DFT results

- ordered Ta0.5Nb0.5N (P3m1): DFT (r2SCAN) density of states at the Fermi level 0.235 states/eV per atom, mean Fermi velocity 3.229 10⁵ m/s
- MoSn2 (P6222), +0.8% biaxial strain in the (0001) plane: SevenNet-l3i5 (machine-learned potential) (remark: doubtful: it relaxed to a cell whose proportions differ from the given one's by over 8%; without LO-TO splitting) highest zone-center phonon frequency 185 cm⁻¹
- MgCdCo2O4 (R3m): DFT (PBEsol) formation energy -1.21 eV per atom
- tetragonal SrZrO3 (I4/mcm), -1% uniaxial strain along [110]: MACE-MPA-0 (machine-learned potential) volume 14.3 Å³ per atom [observed: unstrained SrZrO3 (Pnma): volume = 13.79 Å³/atom (diffraction)]
- K2Zn3P2Br2 (Ima2): DFT (PBE) longest distance from K to its first shell of neighbours 4.364 Å
- ordered Ga0.625Al0.375Te (P3m1): PET-OMat-S+D3(BJ) (machine-learned potential) shear modulus (Hill average) 15.90 GPa, Young's modulus (Hill average) 37.81 GPa, elastic constant C11 66.25 GPa, elastic constant C12 16.63 GPa, elastic constant C13 4.51 GPa, elastic constant C33 24.31 GPa
- PtIr2Al6 (Pmmm), under biaxial strain of -1% in the (001) plane: DFT (PBE) computed band gap 0.00 eV
- K2SnBrClI4 (I4mm): DFT (PBEsol) formation energy -1.14 eV per atom
- Pt3Pd5Ge8 (Pm): DFT (r2SCAN) computed band gap 0.00 eV
- CeMo2CSi2 (P4/mmm), under biaxial strain of +0.5% in the (110) plane: DFT (PBEsol) strain normal to the (110) plane -0.429 %
- CaTiMoO6 (P312), -2% uniaxial strain parallel to [0001]: DFT (PBEsol) energy relative to the unstrained cell 1.660 meV/atom, uniaxial stress, positive in tension -1.882 GPa
- BiRuO3 (R3c), under biaxial strain of +3% in the (0001) plane: DFT (PBEsol) computed band gap 0.00 eV
- WMoTe4, sheet: hybrid DFT (HSE06) ionization potential 5.08 eV
- CdSn2GeO4 (Cm), at a pressure of 1.5 GPa: rev-vdW-DF2 lattice constant a 4.850 Å, lattice constant b 4.628 Å, lattice constant c 11.15 Å, density 6.538 g/cm³, mean distance to the nearest neighbour 2.109 Å, shortest distance from Cd to its first shell of neighbours 2.230 Å
- TiW4 (Fmmm), under biaxial strain of -1.6% in the (001) plane: DFT (PBEsol) lattice constant a 3.096 Å, lattice constant b 4.407 Å, lattice constant c 22.58 Å, density 16.89 g/cm³, mean distance to the nearest neighbour 2.693 Å, shortest distance from W to its first shell of neighbours 2.693 Å
- ScBi2FeO6 (R3), +6.75% shear, axes [11-20] and [0001]: PBEsol0 (remark: not the ground state) computed band gap 4.20 eV
- Bi4O4Cl3Br (Amm2): vdW-DF2 computed smallest direct gap 2.502 eV
- chalcopyrite ZnGeP2, under biaxial strain of -3% in the (001) plane: DFT (r2SCAN) computed band gap 1.22 eV [observed: unstrained ZnGeP2 (I-42d): band gap = 2.2 eV]
- CaH12O6Br2 (P321), -0.5% uniaxial strain parallel to [0001]: HSE06@PBE computed smallest direct gap 5.453 eV
- YSc2Ga3N6 (P3m1), at a pressure of 6 GPa: DFT (PBEsol) mean electron effective mass 0.39 electron masses
- VCo2NiSi2 (Pmn2_1): DFT (r2SCAN) density of states within about 0.4 eV of the Fermi level 0.902 states/eV per atom
- Cs2AuInCl6 (Pmn2_1), at a pressure of 4 GPa: DFT (PBE) density 4.843 g/cm³, mean distance to the nearest neighbour 2.635 Å, shortest distance from Cl to its first shell of neighbours 2.369 Å, longest distance from Cl to its first shell of neighbours 2.684 Å, change in volume -19.19 %
- A15 V3Si (Pm-3n), +1% biaxial strain in the (001) plane: MACE-MPA-0 (machine-learned potential) volume 12.8 Å³ per atom [observed: unstrained V3Si (Pm-3n): volume = 13.15 Å³/atom (diffraction)]
- AgCuPdAl (F-43m), using the AgCuPdSn cell parameters: DFT-LDA density of states within about 0.2 eV of the Fermi level 0.356 states/eV per atom, mean Fermi velocity 10.33 10⁵ m/s
- Sr3ZrSn2O9 (Cmmm): DFT (r2SCAN) density 5.928 g/cm³, mean distance to the nearest neighbour 2.198 Å, lattice constant a 5.782 Å, lattice constant b 17.35 Å, lattice constant c 4.108 Å, mean distance from the Sr site to its 12 nearest neighbours 2.896 Å
- MgZn5O6 (P3m1), +3% uniaxial strain parallel to [1-100]: DFT (PBEsol) volume 11.9 Å³ per atom
- ordered W0.75Mo0.25O3 (Pmm2), +2.4% uniaxial strain parallel to [010]: PET-OMAD-S (machine-learned potential) energy relative to the unstrained cell 5.023 meV/atom, uniaxial stress, positive in tension 4.873 GPa
- KAlO2 (Fd-3m): DFT (PBE) volume 16.5 Å³ per atom [observed: KAlO2 (Pbca): volume = 14.35 Å³/atom (diffraction)]
- TaWCo6 (P4/mmm), ε = -3.6% along [110], all other strain components zero: EAM (force field) energy relative to the unstrained cell 17.91 meV/atom, uniaxial stress, positive in tension -13.70 GPa
- ordered Hf0.5Zr0.5N (P4/mmm), under biaxial strain of +1.6% in the (001) plane: DFT (PBEsol) volume 11.9 Å³ per atom
- FeNiB2 (Pmn2_1), under biaxial strain of -1% in the (001) plane: DFT (PBEsol) computed band gap 0.00 eV
- Rb4AgFeF8 (C2/m), +2% uniaxial strain along [010], other dimensions held: DFT (PBEsol) (remark: not the ground state) mean distance to the nearest neighbour 2.273 Å, shortest distance from Fe to its first shell of neighbours 1.904 Å, longest distance from Fe to its first shell of neighbours 2.159 Å